When vacancy-ordered double perovskite cesium hexachloropalladate(IV) is calculated with DFT-PBE, the net magnetic moment is 0.00 μB per atom.

When triclinic Fe2CrO3F3 [P-1, triclinic] is calculated with BEEF-vdW, the largest atomic moment is 3.75 μB, the magnetisation is 0.00 T and the lead of parallel spins over the best other order is -254 meV per magnetic atom.

When orthorhombic SmNi2Zn [Pmma, orthorhombic] is calculated with DFT-PBE, the bulk modulus is 86 GPa.

We ran r²SCAN fit to orders, mean field on SrFe2S4 [I422] (transition: Néel) and found that its mean-field Néel temperature by the fit to orders is 2512 K.

We ran r²SCAN+U on hexagonal CsCoF3 [P63/mmc, hexagonal] and found that its volume is 18.1 Å³ per atom. In the lab, CsCoF3 (R-3m) shows a volume of 16.69 Å³/atom (diffraction).

We ran DFT-r2SCAN on tetragonal Ba2HfSe4 [I4/mmm, tetragonal] and found that its net magnetic moment is 0.00 μB per atom.

When hexagonal TaC (tantalum carbide) [P63/mmc, hexagonal] is calculated with DFT-r2SCAN, the energy above competing phases is 27 meV/atom.

When TiV3Al2C2 [P3m1] is calculated with DFT-r2SCAN, the shear modulus is 136 GPa and the Young's modulus is 324 GPa.